Computed values

compound; symmetry; system; measured; functional; remark; result
InBAs2; No. 115; +3% biaxial strain in the (001) plane; -; PBEsol+D3(BJ); -; "mean density of states in a window of roughly ±0.2 eV centred on EF 0.038 states/eV per atom; E(ε) − E(0) 13.54 meV atom⁻¹; average in-plane normal stress (+ tensile, − compressive) 3.689 GPa"
ordered Ge1.5Si1.5N4; No. 174; +1.5% biaxial strain in the (0001) plane, other dimensions held; -; DFT-PBE; -; "E(ε) − E(0) 7.563 meV atom⁻¹; average in-plane normal stress (+ tensile, − compressive) 7.000 GPa"
MgAl2; No. 63; -; -; PET-MAD-S 1.6 (machine-learned potential); -; E_f 0.03 eV atom⁻¹
ordered GeTe0.5S0.5; No. 123; -; -; PET-OMat-S (machine-learned potential); -; "arithmetic mean of the Voigt and Reuss shear moduli 30.38 GPa; modulus of elasticity (Hill average) 76.24 GPa; elastic modulus C11 90.94 GPa; elastic modulus C12 55.04 GPa; elastic modulus C13 9.12 GPa; elastic modulus C33 137.6 GPa"
AgFeO2 (silver iron oxide); No. 63; +2% uniaxial strain along [100]; unstrained AgFeO2 (3-layer polytype, R-3m): optical gap 1.82 eV (powder, diffuse reflectance); HSE03; -; calculated energy band gap 2.14 eV
BaCdPb2; No. 38; -; -; LAK; doubtful: it includes the strain energy of another functional's geometry; E_f -0.23 eV atom⁻¹
Mn3SeO6; No. 146; -; -; DFT-PBE; doubtful: it includes the strain energy of another functional's geometry; E_f -1.27 eV atom⁻¹
tellurium-I; -; -; highest zone-centre phonon 140 cm⁻¹ (trigonal, 300 K, Raman scattering); r2SCAN+D3(BJ); without LO-TO splitting; maximum zone-center phonon frequency (no LO-TO splitting) 138 1/cm
L12 Pt3Zn; -; -; -; SevenNet-l3i5 (machine-learned potential); without LO-TO splitting; maximum zone-center phonon frequency (no LO-TO splitting) 167 1/cm
Sc5Al3N8; R-3m; -; -; DFT-PBEsol; -; hole effective mass (harmonic mean over directions) 0.441 m₀
ZrO2 (zirconium(IV) oxide); No. 137; -; highest zone-centre phonon 648 cm⁻¹ (tetragonal, powder, Raman spectroscopy); DFT-PBE; without LO-TO splitting; maximum zone-center phonon frequency (no LO-TO splitting) 621 1/cm
TaSi3C4; No. 156; -1.5% uniaxial strain along [11-20]; -; DFT (r2SCAN); -; "mean density of states in a window of roughly ±0.4 eV centred on EF 0.135 states/eV per atom; E(ε) − E(0) 3.294 meV atom⁻¹; longitudinal stress in uniaxial tension (+) or compression (−) -6.334 GPa"
InSb (indium monoantimonide); No. 59; -; -; DFT (LDA); -; mean density of states in a window of roughly ±0.4 eV centred on EF 0.451 states/eV per atom
Ru2AsS; No. 25; -; -; revPBE; -; calculated energy band gap 0.00 eV
AuGaS3; No. 9; -; -; HSE06@PBE; -; calculated Eg^dir 1.180 eV
RbAlO2 (rubidium aluminate); No. 227; -1.5% biaxial strain in the (110) plane; -; DFT-PBE; -; calculated energy band gap 3.43 eV
Sr2ZrTiO6; No. 87; -; -; rigid-ion Morse (force field); -; volume 13.1 Å³/atom
RuAl2; No. 70; +1% uniaxial strain along [100]; unstrained RuAl2 (Fddd): band gap 0.3 eV (polycrystal, 95% dense, Arrhenius fit of resistivity above 500 K); MS2; -; calculated energy band gap 0.25 eV
GeTi3O8; No. 115; on the lattice of HfTi3O8; -; PBE+rVV10L; -; calculated Eg^dir 2.217 eV
Zr3MoN4; No. 65; +1.5% uniaxial strain along [010]; -; PET-OMAD-S (machine-learned potential); -; "E(ε) − E(0) 3.971 meV atom⁻¹; longitudinal stress in uniaxial tension (+) or compression (−) 7.194 GPa"
LaCu2PS2; I4/mmm; -; -; DFT-PBE; -; volume 23.4 Å³/atom
Ge2ZrSiO6; No. 25; -; -; SevenNet-l3i5 (machine-learned potential); -; volume 12.9 Å³/atom
PbSrZr2O6; No. 123; -; -; SevenNet-0 (machine-learned potential); -; volume 14.8 Å³/atom
MoWTe3S; -; two-dimensional (2D) nanosheet; -; DFT (r2SCAN); -; "mean nearest-neighbour (NN) spacing 2.564 Å; thickness d from the bottommost to the topmost atom 3.837 Å; lattice parameter a 6.885 Å; unit-cell parameter b 11.97 Å; mean distance between the Mo site and its first-shell neighbors 2.415 Å"
ScGa2Y3N6; Cm; -; -; DFT-PBEsol; -; "ρ 5.048 g cm⁻³; mean nearest-neighbour (NN) spacing 2.058 Å; lattice parameter a 12.19 Å; unit-cell parameter b 3.565 Å; unit cell dimension c 8.164 Å; cell angle beta (conventional cell) 97.09 °"
ZrNbCSi; No. 160; -; -; DFT-PBE; -; "mean density of states in a window of roughly ±0.2 eV centred on EF 0.710 states/eV per atom; average Fermi velocity 3.392 10⁵ m/s"
In2GaAlS6; No. 187; -; -; PBE+D3; -; effective mass of electrons 0.09 m₀
PbZr2CGe2; No. 119; -; -; DFT-PBE; doubtful: it includes the strain energy of another functional's geometry; E_f 0.04 eV atom⁻¹
ZnHfO3; No. 161; -; -; DFT-PBEsol; doubtful; hole effective mass (harmonic mean over directions) 2.658 m₀
ZrMoN2; No. 174; -; -; DFT-PBEsol; doubtful; mean density of states in a window of roughly ±0.4 eV centred on EF 0.204 states/eV per atom
spinel magnesium indate; No. 227; -; -; DFT-PBEsol; without LO-TO splitting; maximum zone-center phonon frequency (no LO-TO splitting) 580 1/cm
Ag2PbAsI; P3m1; +1.5% biaxial strain in the (0001) plane; -; PBE+D3; -; "E(ε) − E(0) 1.973 meV atom⁻¹; average in-plane normal stress (+ tensile, − compressive) 0.764 GPa"